{"compound": "CdGaNO", "space_group": "Pca21", "method": "r2SCAN", "rigidity modulus [GPa]": 53, "E-modulus [GPa]": 143}
{"compound": "LiO4SiY", "space_group": "P21/c", "method": "r2SCAN", "rigidity modulus [GPa]": 57, "E-modulus [GPa]": 148}
{"compound": "Ba2Ge3Zn5", "space_group": "Ibam", "method": "r2SCAN", "rigidity modulus [GPa]": 36, "E-modulus [GPa]": 90}
{"compound": "N3Ti2Zr2", "space_group": "C2/m", "method": "r2SCAN", "rigidity modulus [GPa]": 128, "E-modulus [GPa]": 321}
{"compound": "Gd4NaS5", "space_group": "Immm", "method": "r2SCAN", "rigidity modulus [GPa]": 48, "E-modulus [GPa]": 120}
{"compound": "LiO6ScSi2", "space_group": "C2/c", "method": "r2SCAN", "rigidity modulus [GPa]": 66, "E-modulus [GPa]": 166}
{"compound": "ordered SnSe0.5S0.5", "space_group": "P21/m", "method": "r2SCAN", "rigidity modulus [GPa]": 14, "E-modulus [GPa]": 36}
{"compound": "B2CrMn", "space_group": "Amm2", "method": "PBEsol", "rigidity modulus [GPa]": 213, "E-modulus [GPa]": 514}
{"compound": "O6PuSr3", "space_group": "R-3", "method": "r2SCAN", "rigidity modulus [GPa]": 31, "E-modulus [GPa]": 84}
{"compound": "GeSc4Te3", "space_group": "Pm-3m", "method": "r2SCAN+rVV10", "rigidity modulus [GPa]": 44, "E-modulus [GPa]": 111}
{"compound": "Bi2Pt3Se2", "space_group": "C2/m", "method": "r2SCAN", "rigidity modulus [GPa]": 15, "E-modulus [GPa]": 41}
{"compound": "HgRhTl3", "space_group": "C2/m", "method": "r2SCAN+rVV10", "rigidity modulus [GPa]": 13, "E-modulus [GPa]": 35}
{"compound": "MoCr7", "space_group": "R-3m", "method": "r2SCAN", "rigidity modulus [GPa]": 117, "E-modulus [GPa]": 263}
{"compound": "Mg3MoO6", "space_group": "R3", "method": "r2SCAN", "rigidity modulus [GPa]": 81, "E-modulus [GPa]": 207}
{"compound": "Al2CuLi5", "space_group": "Pbam", "method": "r2SCAN", "rigidity modulus [GPa]": 20, "E-modulus [GPa]": 50}
{"compound": "Ag4Zn3Al2", "space_group": "P-1", "method": "r2SCAN", "rigidity modulus [GPa]": 44, "E-modulus [GPa]": 116}
{"compound": "CaGe3Sr4", "space_group": "I4/mcm", "method": "r2SCAN", "rigidity modulus [GPa]": 25, "E-modulus [GPa]": 61}
{"compound": "Al2Te2Se", "space_group": "Cc", "method": "r2SCAN+rVV10", "rigidity modulus [GPa]": 20, "E-modulus [GPa]": 48}
{"compound": "γ′-trinickel aluminide", "method": "r2SCAN", "rigidity modulus [GPa]": 102, "E-modulus [GPa]": 261, "observed": "shear modulus = 77 GPa (γ', polycrystalline average), Young's modulus = 203.1 GPa (polycrystal, 298 K)"}
{"compound": "P4Sc5Se", "space_group": "I4/m", "method": "r2SCAN", "rigidity modulus [GPa]": 71, "E-modulus [GPa]": 173}
{"compound": "Ge5Rh3Sc2", "space_group": "C2/c", "method": "PBEsol", "rigidity modulus [GPa]": 46, "E-modulus [GPa]": 126}
{"compound": "MgNSc2", "space_group": "P63/mmc", "method": "r2SCAN", "rigidity modulus [GPa]": 39, "E-modulus [GPa]": 101}
{"compound": "Ca2RhSr", "space_group": "Pnma", "method": "r2SCAN", "rigidity modulus [GPa]": 13, "E-modulus [GPa]": 33}
{"compound": "InAl4As5", "space_group": "Imm2", "method": "r2SCAN+rVV10", "rigidity modulus [GPa]": 41, "E-modulus [GPa]": 104}
{"compound": "CoGe2MgO6", "space_group": "C2/c", "method": "r2SCAN+U", "rigidity modulus [GPa]": 66, "E-modulus [GPa]": 170}
{"compound": "Ca2RhZn6", "space_group": "R-3m", "method": "r2SCAN", "rigidity modulus [GPa]": 32, "E-modulus [GPa]": 84}
{"compound": "Ruddlesden-Popper Mo2O7Sr3", "method": "r2SCAN", "rigidity modulus [GPa]": 75, "E-modulus [GPa]": 195}
{"compound": "TiW5", "space_group": "Cmmm", "method": "r2SCAN", "rigidity modulus [GPa]": 111, "E-modulus [GPa]": 293}
{"compound": "Ag2HgSe3SnTe", "space_group": "P1", "method": "r2SCAN", "rigidity modulus [GPa]": 12, "E-modulus [GPa]": 34}
{"compound": "gamma-Fe2SiO4", "space_group": "Fd-3m", "method": "r2SCAN+U", "rigidity modulus [GPa]": 66, "E-modulus [GPa]": 178, "observed": "shear modulus = 73.6 GPa (ultrasonic interferometry); Fe2SiO4 (Pnma): Young's modulus = 141 GPa (296 K, from the bulk modulus and Poisson's ratio measured by Chung)"}
{"compound": "baddeleyite-type niobium oxynitride", "space_group": "P21/c", "method": "r2SCAN", "rigidity modulus [GPa]": 124, "E-modulus [GPa]": 321}
{"compound": "AlCdNO", "space_group": "Pmc21", "method": "r2SCAN", "rigidity modulus [GPa]": 49, "E-modulus [GPa]": 131}